First-principles data

formula, space group, case, experimental value, functional, remark, result
tetragonal iron trigallide, "P4₂/mnm, no. 136", "(001) biaxial strain, ε = +2%", -, r2SCAN meta-GGA, -, strain perpendicular to the (001) plane -2.067 %
monoclinic Ga₂GeSiO₇, "Cm, no. 8", -, -, PBE0@PBE, -, theoretical minimum direct band gap 5.370 eV
K2MnF6, Fm-3m, -, "density = 2.891 g/cm³ (cubic, K2PtCl6 type, X-ray diffraction), a = 8.28 Å (cubic, K2PtCl6 type, X-ray diffraction)", DFT (PBEsol), -, ρ 3.043 g/cm3; mean nearest-neighbor separation 2.056 angstrom; unit-cell parameter a 8.141 angstrom; mean distance d_avg of the 12 nearest atoms from the K site 2.886 angstrom
Ba2Ti2N3F3, Cm, -, -, r2SCAN meta-GGA, doubtful, density of states N(E) averaged over approximately EF ± 0.2 eV 0.254 states/eV per atom
Ti2HfMoC4, C2/m, -1.2% uniaxial strain along [010], -, PET-OMAD-S (machine-learned potential), -, strain-induced change in total energy 1.807 meV per atom; uniaxial tensile stress (negative in compression) -4.620 GPa
K2HgF4, I4/mmm, -, -, DFT (PBEsol), -, volume 19.5 Å3/atom
orthorhombic intermetallic Fe₂PtPd, "Pmmm, no. 47", -, -, DFT (PBE), -, net spin moment 1.62 Bohr magnetons per atom
trigonal intermetallic AgIn, "P3m1, no. 156", "(0001) biaxial strain, ε = +2.4%", -, r2SCAN meta-GGA, -, strain-induced change in total energy 4.948 meV per atom; direction-averaged in-plane stress σip (positive for tension) 1.531 GPa
Ga3AlO6, Cm, -2% uniaxial strain along [001], -, DFT (PBEsol), -, strain-induced change in total energy 3.110 meV per atom; uniaxial tensile stress (negative in compression) -4.655 GPa
orthorhombic cadmium mercury zinc sulfide CdHg₂Zn₂S₅, "Imm2, no. 44", "(010) biaxial strain, ε = -1.5%", -, r2SCAN meta-GGA, -, volume 22.7 Å3/atom
tetragonal Li₂Be₂CS, "P4mm, no. 99", -, -, RPBE, doubtful: it includes the strain energy of another functional's geometry, formation energy per atom -0.39 eV/atom
monoclinic Ge₈SSe₇, "Cm, no. 8", -, -, r2SCAN+rVV10, -, theoretical minimum direct band gap 1.126 eV
Hf4ZrC2N3, Imm2, -3% biaxial strain in the (001) plane, -, DFT (PBE), -, density of states N(E) averaged over approximately EF ± 0.2 eV 0.232 states/eV per atom; strain-induced change in total energy 39.82 meV per atom; direction-averaged in-plane stress σip (positive for tension) -18.11 GPa
tetragonal Cs₂AgBiIBr₅, "I4mm, no. 107", under an applied pressure of 6 GPa, -, SCAN, -, me* 0.26 m_e
tetragonal HfSnSi₂O₈, "I-4m2, no. 119", "(001) biaxial strain, ε = -2.4%", -, DFT (PBE), -, unit-cell parameter a 6.450 angstrom; lattice parameter c 6.157 angstrom; ρ 6.242 g/cm3; mean nearest-neighbor separation 1.708 angstrom; minimum first-shell coordination distance d_min of Si 1.632 angstrom; longest center-to-vertex distance in the Si coordination polyhedron 1.640 angstrom
cubic scandium aluminum nitride Sc₃AlN₄, "P-43m, no. 215", -0.75% uniaxial deformation along [110], -, r2SCAN meta-GGA, -, hole effective mass mh* harmonically averaged over directions 1.950 m_e; strain-induced change in total energy 0.409 meV per atom; uniaxial tensile stress (negative in compression) -1.164 GPa
beta-cristobalite silica, "I-42d, no. 122", -, "SiO2 (alpha quartz, P3121): formation enthalpy = -910.94 kJ/mol", SevenNet-l3i5 (machine-learned potential), -, formation energy per atom -2.80 eV/atom
trigonal yttrium indium nitride YInN₂, "P-3m1, no. 164", fixed YScN₂ cell, -, PET-OMat-S (machine-learned potential), without LO-TO splitting, top zone-centre optical mode 602 cm^-1
tetragonal lead hafnium tin oxide Pb₂HfSnO₆, "P4/mmm, no. 123", fixed Pb₂TiSnO₆ cell, -, r2SCAN meta-GGA, -, hole effective mass mh* harmonically averaged over directions 0.496 m_e
orthorhombic vanadium silicide VSi, "Pnma, no. 62", -, -, DFT (PBEsol), -, formation energy per atom -0.48 eV/atom
hexagonal intermetallic NbMoPt₆, "P-6m2, no. 187", -, -, r2SCAN meta-GGA, -, density of states N(E) averaged over approximately EF ± 0.2 eV 0.543 states/eV per atom
monoclinic yttrium scandium aluminum nitride YScAl₄N₆, "Cm, no. 8", "(001) biaxial strain, ε = +0.75%", -, r2SCAN meta-GGA, -, longest center-to-vertex distance in the Sc coordination polyhedron 2.224 angstrom; strain perpendicular to the (001) plane -1.402 %
tetragonal manganese mercury telluride Mn₂HgTe₃, "I-4m2, no. 119", in the ferromagnetic phase, -, DFT (PBE), -, volume 34.0 Å3/atom
body-centered cubic gold, -, -, Au (Fm-3m): volume = 16.96 Å³/atom (diffraction), EAM (force field), -, volume 17.3 Å3/atom